[HSE06@PBE] rhombohedral GeSnSSe in R3m, rhombohedral, (11-20) slab, 6.0 Å film: computed VBM–CBM gap = 1.31 eV
[HSE06@PBE] orthorhombic ordered Mg0.75Cd0.25H2 in Cmmm, orthorhombic: computed VBM–CBM gap = 3.37 eV
[DFT-PBE] HfSiC2 in R3m, (11-20) surface, 8.3 Å film: computed VBM–CBM gap = 0.73 eV
[GW (G0W0 from PBE)] ScAl2InO6 in R3: computed VBM–CBM gap = 5.60 eV
[RPBE+D3] trigonal ordered Cd0.25Zn0.75O in P3m1, trigonal, (11-20) slab, 8.4 Å film: computed VBM–CBM gap = 1.03 eV; vs lab value: Cd0.25Zn0.75O (alloy, P63mc): band gap 2.46 eV (film, near-band-edge luminescence)
[DFT (r2SCAN)] stranskiite (Zn2CuAs2O8), (001) slab, 6.3 Å film: computed VBM–CBM gap = 1.68 eV
[vdW-DF-C09] orthorhombic Zr3Hf2C2N3 in Immm, orthorhombic: computed VBM–CBM gap = 0.00 eV
[PBEsol+D3(BJ)] monoclinic AlIn2PAs2 in Cm, monoclinic, (010) slab, 6.3 Å film: computed VBM–CBM gap = 0.59 eV
[hybrid DFT (HSE06)] SnSi2Ge3 in Pmn21: computed VBM–CBM gap = 0.93 eV
[DFT-PBEsol] orthorhombic In2Sc2YN5 in Immm, orthorhombic, (010) slab, 9.3 Å film: computed VBM–CBM gap = 1.36 eV
[PBE0] cubic Na3SbSe4: computed VBM–CBM gap = 2.61 eV
[PBE0@PBE] ZrSiO4 in I41/amd: computed VBM–CBM gap = 7.58 eV; vs lab value: band gap 6.5 eV (body-centred tetragonal, approximate)
[HSE06@PBE] GaSb, slab model of the (110) surface, about 9 Å thick: computed VBM–CBM gap = 0.97 eV
[r²SCAN+rVV10] TiAl4 in C2/m, (100) surface, 3.6 Å film: computed VBM–CBM gap = 0.00 eV
[HSE06+D4] 3R-GaSe, 2D slab, 1 layer: computed VBM–CBM gap = 2.97 eV; vs lab value: GaSe (R3m): band gap 3.5 eV (film, doped, 1 layer, 77 K, Scanning tunnelling spectroscopy)
[HSE06@PBE] CdTe: computed VBM–CBM gap = 1.44 eV; vs lab value: band gap 1.4 eV (298 K, direct)